Computed values

B2 WMo, biaxial ε∥ = -1%, (001) plane
functional: DFT (LDA)
mean atomic volume: 15.0 Å3/atom

PbH3F in Pnma
functional: rVV10
me*: 0.47 m_0

epsilon-triiron nitride, ↑↑↓↓ spin order
functional: WC
maximum local spin moment: 1.724 Bohr magnetons
total energy with respect to the ferromagnetically initialised state: 82.55 meV per Fe atom
experimental value: Fe3N (P6322): ordered moment = 2 μB (powder, for Fe, SQUID magnetometry)

LiCrSe2 in R-3m
functional: PET-OMat-S (machine-learned potential)
mean atomic volume: 18.6 Å3/atom

NiAs-type TiTe in P63/mmc, at 3 GPa
functional: DFT-HSE06
mean atomic volume: 20.0 Å3/atom
experimental value: TiTe (P63/mmc) at ambient pressure: volume = 20.34 Å³/atom (diffraction)

BaBF5 in Pmn2_1
functional: DFT-PBEsol
mean atomic volume: 13.4 Å3/atom

CsRb3Pb2Sb4 in Amm2, constrained to the CsRb3Pt2Sb4 lattice
functional: DFT-r2SCAN
average distance from each atom to its closest neighbor: 3.149 Å
mean distance between the lead site and the 4 closest atoms: 3.154 Å

CrPt9Au2 in P4/mmm
functional: MACE-MPA-0 (machine-learned potential)
remark: without LO-TO splitting
maximum zone-center phonon frequency (no LO-TO splitting): 202 1/cm

Ti4AlSn in P-6m2
functional: SevenNet-0 (machine-learned potential)
formation energy from the elements: -0.36 eV per atom

V3C in Pnma
functional: PET-OMAD-S (machine-learned potential)
remark: doubtful: it relaxed to a cell whose proportions differ from the given one's by over 8%
mean atomic volume: 10.5 Å3/atom

Pb2CaNBi in P4/mmm
functional: PET-OMat-S (machine-learned potential)
compression modulus: 52 GPa

CdHg4Se5 in I-4, under biaxial strain of -4.5% in the (001) plane, other dimensions fixed
functional: DFT-HSE06
theoretical band-gap energy: 0.24 eV

Ga2In2As3Sb in P3m1
functional: DFT-HSE06
single-crystal elastic constant C33: 127.1 GPa
single-crystal elastic constant C44: 27.86 GPa
Poisson's ratio (Voigt–Reuss–Hill average): 0.261
empirical-model Hv: 5.035 GPa
longitudinal sound speed in the polycrystalline material: 4.349 km/s
vt (polycrystal): 2.472 km/s

XeC2O4F2 in C2/m
functional: PET-OMat-S+D3(BJ) (machine-learned potential)
remark: without LO-TO splitting
maximum zone-center phonon frequency (no LO-TO splitting): 2357 1/cm

K2FeRuO6 in R3m, -0.5% [0001] uniaxial strain
functional: DFT-PBEsol
mean atomic volume: 13.3 Å3/atom

LaRhSi2 in Cmcm
functional: PET-OMat-S (machine-learned potential)
formation energy from the elements: -0.94 eV per atom